DFT results

formula  space group  case  theory  remark  result  expt.
BaZn$_{2}$GeAs  I4mm  -  vdW-DF3-opt2  -  volume 22 A^3/atom  -
MnCo  Pmma  under 4 GPa  MEAM (force field)  -  lowest q = 0 optical phonon frequency ν$_{opt}$ (minus sign if imaginary) 130.7 cm^-1  -
BaPtSe  P6$_{3}$/mmc  -  DFT-r2SCAN  -  E$_{form}$ -1.3 eV per atom  -
In$_{2}$AlGa$_{3}$As$_{4}$P$_{2}$  Cm  -  DFT-r2SCAN  -  average electron effective mass 0.07 mₑ  -
Mn5Hg3S8  P3m1  -  PET-OMat-S (machine-learned potential)  not the ground state  G$_{H}$ 16.48 GPa; isotropic Young's modulus in the Voigt–Reuss–Hill (VRH) scheme 45.05 GPa; elastic constant C$_{11}$ 78.18 GPa; elastic constant C$_{12}$ 46.83 GPa; elastic constant C$_{13}$ 42.07 GPa; elastic constant C$_{33}$ 89.73 GPa  -
ScInCaSe$_{3}$  Cmcm  -  DFT-PBEsol  doubtful  ⟨ε$_{∞}$⟩ 9.614; zero-frequency electronic refractive index (directional average) 3.101  -
beryllium oxide  P4$_{2}$/mnm  (110) biaxial strain, ε = +2%  DFT-HSE06  -  computed energy gap 8.7 eV  unstrained BeO (P63mc): band gap 10.6 eV
KTaAs$_{2}$  I-42d  (001) biaxial strain, ε = +0.8%  DFT-r2SCAN  -  volume 34 A^3/atom  -
HfZrRu$_{2}$Sn$_{2}$  P-4m2  -  PET-OMAD-S (machine-learned potential)  -  volume 21 A^3/atom  -
MoAg$_{2}$  R-3m  -  DFT-HSE06  without LO-TO splitting  highest phonon wavenumber at q = 0 (without LO–TO splitting) 170 cm^-1  -
arsenic(III) oxide  R3m  -  DFT (LDA)  doubtful: it relaxed to a cell whose proportions differ from the given one's by over 8%  volume 17 A^3/atom  As2O3 (P21/c): volume 16.34 Å³/atom (298 K, diffraction)
CuAsO$_{4}$  I-4  -  PBEsol+DMFT  -  computed energy gap 1.3 eV  -
SrNiAuCd  R3m  on the lattice of SrNiAuZn  DFT-HSE06  without LO-TO splitting  highest phonon wavenumber at q = 0 (without LO–TO splitting) 232 cm^-1  -
magnesium orthogermanate  Imma  -1% axial strain in the [001] direction  PET-OMat-S (machine-learned potential)  -  E$_{strained}$ − E$_{unstrained}$ 0.612 meV/atom; applied uniaxial stress (σ > 0 for tension) -1.883 GPa  -
scandium vanadate  P2/c  -  DFT (LDA)  -  volume 10 A^3/atom  ScVO4 (I41/amd): volume 11.79 Å³/atom (296 K, diffraction)
titanium monotelluride  I4$_{1}$md  -  rev-vdW-DF2  -  lowest q = 0 optical phonon frequency ν$_{opt}$ (minus sign if imaginary) 110.6 cm^-1  -
K$_{2}$Au$_{2}$Se$_{3}$S  Amm2  lattice parameters set to Rb$_{2}$Au$_{2}$Se$_{3}$S values  DFT-PBEsol  without LO-TO splitting  highest phonon wavenumber at q = 0 (without LO–TO splitting) 305 cm^-1  -
TiNb2Ru3  P4/mmm  -  DFT-r2SCAN  -  density of states within about 0.4 eV of the Fermi energy 0.850 states/eV per atom  -
PdAuIn$_{2}$  P4/mmm  -  PET-OMat-S (machine-learned potential)  without LO-TO splitting  highest phonon wavenumber at q = 0 (without LO–TO splitting) 142 cm^-1  -
VHf$_{2}$WC$_{4}$  Pmmm  -  MACE-MPA-0 (machine-learned potential)  -  E$_{form}$ -0.5 eV per atom  -
W$_{3}$MoSe$_{2}$Te$_{6}$  P3m1  -  r2SCAN+rVV10  -  lowest q = 0 optical phonon frequency ν$_{opt}$ (minus sign if imaginary) 15.40 cm^-1  -
YAlF6  Fm-3m  -  DFT-PBEsol  -  static ε$_{r}$ 5  -
TiGeSi  Fdd2  -  DFT-r2SCAN  -  E$_{form}$ -0.4 eV per atom  -
aluminum nitride  F-43m  -  DFT-PBEsol  -  static ε$_{r}$ 9  AlN (F-43m): static permittivity 8.07 (film, from the ellipsometric dielectric function)
HfSeTe  P3m1  +3% (0001) biaxial strain, out-of-plane dimension fixed  r2SCAN+rVV10  -  E$_{strained}$ − E$_{unstrained}$ 18.11 meV/atom; mean in-plane stress σ$_{∥}$ (positive = tensile) 3.340 GPa  -
barium cyanamide  R-3m  -  DFT-PBEsol  -  maximum zone-centre vibrational frequency of the computational cell 2008 cm^-1  -
TaMoIr$_{2}$  Cmmm  -  r2SCAN+SOC  doubtful: it includes the strain energy of another functional's geometry  E$_{form}$ -0.5 eV per atom  -
Be$_{2}$ZnHgS$_{4}$  P-42m  -  DFT-PBEsol  -  directionally averaged hole effective mass (harmonic mean) 0.404 mₑ; G$_{H}$ 36.36 GPa; isotropic Young's modulus in the Voigt–Reuss–Hill (VRH) scheme 94.97 GPa; elastic constant C$_{11}$ 112.0 GPa; elastic constant C$_{12}$ 62.04 GPa  -
Al$_{2}$NP  Pmc2$_{1}$  -  DFT-r2SCAN  -  maximum first-shell bond length around aluminum 1.981 Å  -
TiMo3S6Te2  P3m1  +3% biaxial strain in the (0001) plane  HSE06+D3(BJ)  -  density of states within about 0.4 eV of the Fermi energy 0.139 states/eV per atom; E$_{strained}$ − E$_{unstrained}$ 25.83 meV/atom; mean in-plane stress σ$_{∥}$ (positive = tensile) 7.086 GPa  -
titanium disulfide  Pa-3  -  DFT-r2SCAN  without LO-TO splitting  highest phonon wavenumber at q = 0 (without LO–TO splitting) 328 cm^-1  -
MgHfN2  I41/amd  -  LAK  -  energy relative to the R-3m phase -14.35 meV/atom  -